First-principles data

| formula | symmetry | theory | remark | average volume per atom [Å^3/atom] | experiment |
|---|---|---|---|---|---|
| MnFe5CoGe | Pm | SevenNet-0 (machine-learned potential) | - | 11.7 | - |
| Sr2MnWO6 | P21/c, no. 14 | LC-ωPBE | not the ground state | 12.9 | volume = 12.92 Å³/atom (diffraction) |